First-principles data

rutile-type zirconium(IV) oxide / PBEsol / ε_s: 35.5 [expt.: ZrO2 (phase not stated): static permittivity = 25 (gate dielectric)]
cubic TiPtGe [F-43m], on the lattice of HfPtGe / HSE06 / theoretical band gap: 1.40 eV
monoclinic LiAgF4 [P2_1/c], +3% uniaxial strain along [100] / r²SCAN / volume per atom: 13.0 Å³ per atom
CeCdCuO4 [I4mm] / SevenNet-0 (machine-learned potential) / lowest optical phonon frequency at Γ (imaginary shown as negative): 63.70 cm^-1
cubic K2TaNbO6 [Fm-3m] / SevenNet-0 (machine-learned potential) / volume per atom: 13.2 Å³ per atom
trigonal silicon dicarbide [P-3m1], +0.5% biaxial strain in the (0001) plane / PET-OMAD-S (machine-learned potential) / elastic strain energy: 0.739 meV per atom / mean in-plane stress (negative in compression): 2.671 GPa
tetragonal SrNbO3 [P4/mbm], +0.8% uniaxial strain along [001] / PBEsol / theoretical band gap: 0.00 eV
cubic TiWCo4 [F-43m], +0.75% biaxial strain in the (111) plane / PBE / volume per atom: 12.2 Å³ per atom
CsCl-type cobalt monoaluminide / PBEsol / volume per atom: 11.2 Å³ per atom
defect chalcopyrite HgGa2S4 [I-4] / PBE+D3(BJ) (remark: doubtful: it includes the strain energy of another functional's geometry) / enthalpy of formation: -0.62 eV/atom
SnWS2Se2 [P-6m2] / LDA / enthalpy of formation: -0.39 eV/atom
AgBr [F-43m], +1.5% biaxial strain in the (001) plane / LDA / conduction-band effective mass: 0.18 m₀ [expt.: unstrained AgBr (Fm-3m): electron mass = 0.215 m_e]
3C-SiC [F-43m] / PBE+D4 / theoretical minimum vertical band gap: 4.547 eV [expt.: smallest direct gap = 6.0 eV (3C, 298 K)]
LaLuO3 [P3m1], +1% biaxial strain in the (0001) plane / HSE06@PBE / theoretical band gap: 5.88 eV [expt.: unstrained LaLuO3 (perovskite, Pnma): optical gap = 5.6 eV]
monoclinic LuScFe4O8 [C2/m] / HSEsol (remark: not the ground state) / theoretical band gap: 0.00 eV
trigonal ordered Sn1.5Ge0.5C [P3m1] / rev-vdW-DF2 / calculated density: 6.258 g/cm3 / mean nearest-neighbor separation: 2.282 Å / lattice parameter a: 3.778 Å / unit cell dimension c: 19.44 Å / average distance from the Sn site to the atoms in its nearest-neighbour shell: 2.264 Å
K3ClI2 [P-3m1], +2.4% biaxial strain in the (11-20) plane / PBEsol / theoretical band gap: 3.63 eV
trigonal YAl5N6 [P-3m1], at 12 GPa / r²SCAN / volume per atom: 8.8 Å³ per atom
rhombohedral ordered GaAs0.4Sb0.6 [R3m], -3% uniaxial strain along [0001] / PET-OMAD-S (machine-learned potential) / volume per atom: 25.7 Å³ per atom
monoclinic ZrMoSi4 [P2], -0.8% uniaxial strain along [001] / LDA / volume per atom: 14.3 Å³ per atom
monoclinic GeHfO4 [P2_1/m], -1.5% uniaxial strain along [100] / PBEsol / distance from O to its farthest first-shell neighbor: 2.125 Å / average lateral strain: 0.087 %
monoclinic ordered Hf0.6Zr0.4C [C2/m] / PBE / shortest C–neighbor distance in the first coordination shell: 2.325 Å / distance from C to its farthest first-shell neighbor: 2.350 Å
orthorhombic EuSr2AlBi3 [Cmce] / PBE+U / enthalpy of formation: -0.71 eV/atom
orthorhombic Hf3SnO8 [Pmm2], +2% uniaxial strain along [100] / HSE06@PBE / theoretical band gap: 4.13 eV
SnWSe4 [P2/m] / LDA / volume per atom: 22.9 Å³ per atom
monoclinic Rb4Sb3Br3 [Cm], on the lattice of K4Sb3Br3 / PBEsol / mean density of states in a window of roughly ±0.2 eV centred on E_F: 0.390 states/eV per atom
NiInSn2 [P-6m2], on the lattice of AuInSn2 / PBEsol (remark: doubtful) / mean density of states in a window of roughly ±0.2 eV centred on E_F: 0.702 states/eV per atom
rhombohedral copper indium oxide [R-3m], at 20 GPa / PBE / volume per atom: 10.7 Å³ per atom
hexagonal NiVN2Br2 [P-6m2] / rev-vdW-DF2 / net spin moment: 0.38 Bohr magnetons per atom
orthorhombic Fe2CoPd [Cmmm] / PBE / volume per atom: 12.7 Å³ per atom
gallium monophosphide, ultrathin sheet / PBE / valence band maximum below the vacuum level: 5.33 eV
monoclinic ordered Sn0.125Si0.875C [Cm], -1.5% uniaxial strain along [001] / PBE / lattice parameter a: 21.40 Å / cell parameter along the b axis: 3.164 Å / unit cell dimension c: 5.389 Å / calculated density: 3.868 g/cm3 / mean nearest-neighbor separation: 1.897 Å / shortest Si–neighbor distance in the first coordination shell: 1.819 Å